Crystal, Space group, Case, Method, Remark, Volume [Å³ per atom], lab value
CdSiSb2, I-42d, -, PBEsol, -, 29.9, -
Zn4AsPN6, Cm, +2% biaxial strain in the (010) plane, PBEsol+D3(BJ), -, 11.0, -
TiNBr (titanium nitride bromide), R3̄m, -1% uniaxial strain along [11-20], r²SCAN+D3(BJ), -, 16.0, unstrained TiNBr (Pmmn): volume = 18.26 Å³/atom (diffraction)
Sr2BiSbO6, R-3, -, r²SCAN+D4, -, 14.7, -
ordered Ta₁.₅Nb₀.₅Rh₂In, Amm2, -0.8% biaxial strain in the (010) plane, PBEsol, -, 16.5, -
RuIrGeSi, P4mm, -, PET-OMat-S (machine-learned potential), -, 13.8, -
PbS₈Sn₃, R3̄, -, r2SCAN, -, 26.5, -
CrNTi₂, R3̄m, -, PBEsol, -, 11.9, -
hexagonal InFeO3, P63/mmc, at 12 GPa, MACE-MPA-0 (machine-learned potential), not the ground state, 11.5, "InFeO3 (P63/mmc) at ambient pressure: volume = 11.67 Å³/atom (296 K, diffraction)"
CdSnSrZn₂, Imm2, -, r2SCAN, -, 23.6, -
LiO (dilithium peroxide), P4₂/mnm, -1.6% uniaxial strain along [100], AM05, -, 10.0, unstrained LiO (P63/mmc): volume = 8.47 Å³/atom (diffraction)
Sb₄Se₃, Pnma, at 2 GPa, rVV10, -, 29.8, -
CuPt-ordered GaP₀.₅As₀.₅, R3m, -0.5% biaxial strain in the (0001) plane, r2SCAN, -, 21.3, -
TaGe₂ (tantalum digermanide), Fddd, -, PET-OMAD-S (machine-learned potential), -, 15.8, TaGe2 (P6222): volume = 15.79 Å³/atom (diffraction)
BaHfSe3, P-1, -, HSE06, -, 29.3, -
ordered Zr₀.₅Ti₀.₅Te₂, C2/m, at 2 GPa, r²SCAN+D3(BJ), -, 27.3, -